How well do first-principles methods describe bct ErRh4B4?

### Volume
| source | value | notes |
|---|---|---|
| DFT (r2SCAN) | 11.5 Å³/atom | calculated |
| lab | 11.45 Å³/atom | diffraction |